Computed values

Cs2O2 in Immm
functional: GW (G0W0 from r2SCAN)
calculated VBM–CBM gap: 3.9 eV

PbFCl-type CaHCl in P4/nmm
functional: rev-vdW-DF2
total magnetic moment per atom: 0.0 μB per atom

Cu2TiTe3 in C2/m
functional: r2SCAN+rVV10
calculated density: 6.67 g/cc
E_compound − E_competing phases: -31 meV/atom
energy of cohesion: 3.93 eV atom⁻¹
D(EF): 0.05 per eV per atom

TaNbS4 in P-6m2, wavelength: 633, thickness: 10
functional: DFT (r2SCAN)
lowest plasma energy Ep over electric-field directions: 2.09 eV
reflectance at 633 nm: 23 %
localized surface plasmon resonance quality factor −ε1/ε2 at 633 nm: 0.00
lightness in CIE L*a*b* colour space: 57
CIELAB a*: 2
CIE 1976 colour parameter b*: -11

Hg2PCl2 in C2/m
functional: r2SCAN+rVV10
calculated density: 7.09 g/cc
energy of cohesion: 2.16 eV atom⁻¹

Rb2InSn3O8 in R-3m
functional: DFT (r2SCAN)
total magnetic moment per atom: 0.0 μB per atom

AgPb4Te4I in I4/m
functional: r2SCAN+rVV10
heat of formation: -0.4 eV atom⁻¹

Zr3Nb6Ge2C7 in R-3m
functional: DFT (r2SCAN)
average volume per atom: 13 Å³ per atom

Tl2CdAs2Te5 in P3m1
functional: r2SCANh
calculated VBM–CBM gap: 0.6 eV

Na4Mg4Bi3Sb in Pmc21
functional: hybrid DFT (HSE06)
calculated direct gap Eg^dir: 0.73 eV

Li2NiRuAs2 in Pmc21
functional: DFT (r2SCAN)
frequency of the lowest-lying optical mode: 82 cm-1
highest zone-centre vibrational wavenumber excluding the longitudinal-optical (LO) shift: 376 cm-1
phonon ω_rms: 238 cm-1

(HF)2(ClF3) in Cm
functional: r2SCAN+D4
calculated density: 2.10 g/cc
E_compound − E_competing phases: 38 meV/atom

RaAcPt2 in Pmn21
functional: DFT (r2SCAN)
calculated density: 11.76 g/cc
E_compound − E_competing phases: 33 meV/atom
energy of cohesion: 5.07 eV atom⁻¹
D(EF): 0.53 per eV per atom

Nb2Si in I4/mcm
functional: DFT-PBE
average volume per atom: 16 Å³ per atom

Tl4CuI5 in I4/m
functional: DFT-PBEsol
total magnetic moment per atom: 0.0 μB per atom

SmCd2 in P6/mmm
functional: DFT (r2SCAN)
average volume per atom: 25 Å³ per atom
measured: SmCd2 (P-3m1): volume = 24.75 Å³/atom (diffraction)

TiO2 in Pmmn
functional: DFT (r2SCAN)
electronic contribution to the dielectric constant: 5.44
measured: TiO2 (rutile, P42/mnm): electronic permittivity = 7.37 (weighted mean over directions)

ordered Na0.5Li2.5Sb in P-4m2
functional: DFT (r2SCAN)
remark: without LO-TO splitting
highest-frequency Γ mode without LO–TO splitting: 365 cm-1

Li10Zr6S17 in C2/m
functional: hybrid DFT (HSE06)
calculated VBM–CBM gap: 1.9 eV

ZrTiSe4 in P2/c
functional: r2SCAN+rVV10
calculated density: 5.27 g/cc
E_compound − E_competing phases: 17 meV/atom
energy of cohesion: 5.04 eV atom⁻¹

NaNbS2 in P63/mmc, temperature: 300
functional: DFT (r2SCAN)
four-phonon scattering fraction for heat-carrying modes at 300 K from the Boltzmann transport equation with r2SCAN: 9 %
phonon mean free path at 50% cumulative lattice thermal conductivity at 300 K (BTE, r2SCAN): 34.3 nm

Cs2Sn(OH)6 in R-3
functional: hybrid DFT (HSE06)
calculated direct gap Eg^dir: 5.67 eV
calculated Eg^SOC: 5.57 eV

NaAuTe in Pnma
functional: DFT (r2SCAN)
static εr: 10

NaSnP in P63mc
functional: r2SCAN+rVV10
heat of formation: -0.4 eV atom⁻¹